Simulation summary

| Compound | Symmetry | System | Method | Remark | Result | experimental value |
|---|---|---|---|---|---|---|
| ScInAl2O6 | P-3m1 | - | SevenNet-0 (machine-learned potential) | - | atomic volume 10.9 Å3/atom | - |
| PdCo₂NiO₄ | P2/m | ε_biax = -1.5% in the (100) plane | CHGNet 0.3.0 (machine-learned potential) | - | strain-induced change in total energy 2.187 meV per atom; mean in-plane normal stress in the tension-positive convention -2.401 GPa | - |
| SbB₃N₄ | Imm2 | under 3 GPa pressure | rVV10 | - | atomic volume 12.5 Å3/atom | - |
| ordered Al₁.₅Ga₀.₅S₃ | R3 | - | DFT-PBEsol | - | hole eff. mass (directional harmonic avg.) 0.624 mₑ | - |
| wurtzite silicon carbide | - | ε_biax = +2% in the (0001) plane | DFT-PBEsol | - | static dielectric constant ε0 10.8 | unstrained SiC (phase not stated): static permittivity 9.7 (298 K) |
| ordered ZnGa₀.₅Al₁.₅O₄ | Cm | - | DFT-PBE | - | electron effective mass m* 0.30 mₑ | - |
| CuAl2-type Zr₂Fe | - | [001]–[110] shear strain: +2.25% | DFT-r2SCAN | - | mean density of states in a window of roughly ±0.2 eV centred on EF 0.869 states/eV per atom; strain-induced change in total energy 0.790 meV per atom; τ 0.588 GPa | - |
| platinum monosulfide | P4₂/mmc | - | DFT-r2SCAN | - | atomic volume 18.7 Å3/atom | volume 18.36 Å³/atom (diffraction) |
| ordered Ba₀.₅Sr₀.₅TiO₃ | P4/mmm | - | DFT-PBE | - | E_form -3.12 eV/atom | - |
| Ti₂AgIn | P4mm | - | DFT (LDA) | - | mean density of states in a window of roughly ±0.2 eV centred on EF 1.003 states/eV per atom; mean Fermi speed 2.573 10⁵ m/s | - |
| Tl₅Sb₄Bi | I4̄m2 | - | DFT (LDA) | - | mean density of states in a window of roughly ±0.2 eV centred on EF 0.160 states/eV per atom | - |
| tin | Immm | - | PW91 | doubtful: it includes the strain energy of another functional's geometry | energy referenced to the white-tin (A5) structure 28.64 meV per atom | - |
| LiAlPI | P6₃mc | - | PBE+D3 | - | calculated energy band gap 0.00 eV | - |
| Al2PAs | R3m | -1% biaxial strain in the (0001) plane | GW (G₀W₀@PBE) | - | calculated Eg^dir 2.927 eV | - |
| HfTiTe4 | - | sheet | DFT (LDA) | - | mean density of states in a window of roughly ±0.2 eV centred on EF 0.397 states/eV per atom | - |
| BiVO2Se2 | P-6m2 | - | PBE+D3(BJ) | - | density ρ 7.542 g cm⁻³; mean nearest-neighbour distance 2.496 angstrom; a 2.955 angstrom; c-axis lattice parameter 13.10 angstrom; average nearest-neighbor distance at the 12-coordinate Bi site 3.085 angstrom | - |
| ZrNiSi₂ | Pmn2₁ | ε_biax = -1.5% in the (010) plane | DFT-PBEsol | - | a 3.787 angstrom; b-axis lattice constant 5.732 angstrom; c-axis lattice parameter 5.102 angstrom; density ρ 6.179 g cm⁻³; mean nearest-neighbour distance 2.428 angstrom; shortest Ni–neighbor distance in the first coordination shell 2.337 angstrom | - |
| Pb₂TiTaO₆ | P4/mmm | - | PBE+rVV10L | - | mean density of states in a window of roughly ±0.2 eV centred on EF 0.283 states/eV per atom | - |
| Pb₂HfSnO₆ | P4mm | (001) biaxial strain, ε∥ = +1%, ε⊥ = 0 | DFT-PBEsol | - | calculated Eg^dir 2.522 eV | - |
| Cu₃In₂AlO₆ | C2/m | under 12 GPa pressure | DFT-PBE | - | electron effective mass m* 0.51 mₑ | - |
| PdAuBi₈ | C222 | ε_biax = -2% in the (100) plane | PET-OMat-S (machine-learned potential) | - | strain-induced change in total energy 5.293 meV per atom; mean in-plane normal stress in the tension-positive convention -1.499 GPa | - |
| LuGa₂AlS₆ | R3 | - | DFT-r2SCAN | - | atomic volume 19.5 Å3/atom | - |
| ordered ZnS₀.₄Te₀.₆ | R3m | under uniaxial strain of -2.25% in the [11̄00] direction | PET-OMAD-S (machine-learned potential) | - | strain-induced change in total energy 2.722 meV per atom; uniaxial normal stress (compression negative) -1.596 GPa | - |
| NbS₂Cl₂ | C2/m | under uniaxial strain of -1.6% in the [100] direction | r2SCAN+D3(BJ) | - | longest S–neighbour distance in the first coordination sphere 2.000 angstrom; mean strain normal to the load axis 0.332 % | - |